Calculated properties

In the lab, BN (hexagonal (layered), P63/mmc) shows a smallest direct gap of 6.42 eV (film, 300 K, photocurrent excitation spectroscopy). rSCAN gives an ultrathin sheet of r-BN (2-layer) a calculated smallest direct gap of 5.130 eV. DFT-r2SCAN predicts that ordered Hf0.75Zr0.25O2 (Pmm2, no. 25) has a calculated widest gap in the density of states around E_F of 4.994 eV and a calculated energy of the lowest unoccupied state relative to the highest occupied state of 4.994 eV. Experiment gives O2Ti (brookite, Pbca) a mean surface energy of 1 J/m² (calorimetry). rigid-ion Morse (force field) gives the (010) surface plane of brookite (O2Ti) (film thickness 9.3 Å) a surface energy of 2.01 J/m². DFT (LDA) gives the (010) surface of PdNiGaAs (Pmn21) (16.9 Å film) a calculated E_g of 0.00 eV.